* SrAsH [P2₁/m]: HSE06 hybrid DFT calculated E_g^dir 1.395 eV, hole effective mass (harmonic mean over directions) 0.274 m₀
* SnZrS₄ [Pmc2₁]: HISS calculated E_g^dir 2.133 eV
* ordered Cd₀.₆Zn₀.₄Te [I-4m2], (100) surface plane, 4.5 Å thick: HSE06 hybrid DFT calculated E_g^dir 2.807 eV [expt.: Cd0.6Zn0.4Te (alloy, F-43m): band gap = 1.84 eV (film, 4.5 K, exciton photoluminescence plus binding energy)]
* ordered Rb₀.₈K₀.₂I [I4/mmm]: HSE06 hybrid DFT calculated E_g^dir 4.792 eV
* CaZnAs [C2/m]: HSE06 hybrid DFT calculated E_g^dir 1.208 eV
* VTlCs₂Se₄ [I-42m], (100) surface plane, 12.7 Å thick: DFT-LDA calculated E_g^dir 1.246 eV
* ordered MoS₁.₅Te₀.₅ [P2/m], free-standing 2D crystal, 1 monolayer: SCAN+rVV10 calculated E_g^dir 1.673 eV
* MgHg3S3Se [R3m]: HSE06 hybrid DFT calculated E_g^dir 0.490 eV
* AuNa₃O₂ [P4₂/mnm]: HSE06 hybrid DFT calculated E_g^dir 3.069 eV
* CeH2P2O6 [P-3m1], sheet, 2 layers: rVV10 calculated E_g^dir 1.325 eV
* BiBa₂KO₅ [Immm], (010) surface plane, 12.9 Å thick: HISS+SOC calculated E_g^dir 3.164 eV
* SrAlSiH, (11-20) film, about 8 Å thick, with Cl for the outermost H: HSE06 hybrid DFT calculated E_g^dir 1.428 eV
* AuBiTe [P213], (001) surface, 10.3 Å film: HSE12s calculated E_g^dir 0.335 eV
* Al2BP3 [Imm2], (100) surface, 7.2 Å film: HSE12s calculated E_g^dir 1.576 eV
* OsTlO3 [R-3], (11-20) surface, 8.2 Å film: DFT (PBEsol) (remark: doubtful: the gap is so narrow that the bands may be crossed or inverted) calculated E_g^dir 0.094 eV
* ZnCd₅Se₆ [P31m], (10-10) surface plane, 12.8 Å thick: r2SCAN meta-GGA calculated E_g^dir 1.759 eV
* Li₂O [Pnma]: EV93 calculated E_g^dir 6.205 eV
* LiC₂HO₂ [P-1], (010) surface plane, 14.1 Å thick: vdW-DF-C09 calculated E_g^dir 2.978 eV
* BaAgSF [P4/nmm], (100) surface, 8.4 Å film: HSE06 hybrid DFT calculated E_g^dir 2.391 eV
* Mg₂SrAs₂ [P-3m1], (11-20) surface plane, 4.4 Å thick: HSE06 hybrid DFT calculated E_g^dir 2.023 eV
* La₂NSeF [C2/m], (110) surface plane, 7.6 Å thick: HSE06 hybrid DFT (remark: doubtful: the cells may differ in a second way, such as a distortion that only some of them made, so their differences needn't come from the stated change) calculated E_g^dir 2.770 eV
* GaCdCuS₃ [Cm], (010) surface plane, 3.8 Å thick: r2SCAN meta-GGA calculated E_g^dir 1.931 eV
* AuHfN [I4/mmm], (100) surface plane, 3.9 Å thick: HSE06 hybrid DFT calculated E_g^dir 1.229 eV
* MgK₂H₄ [I4/mmm]: HSEsol calculated E_g^dir 4.735 eV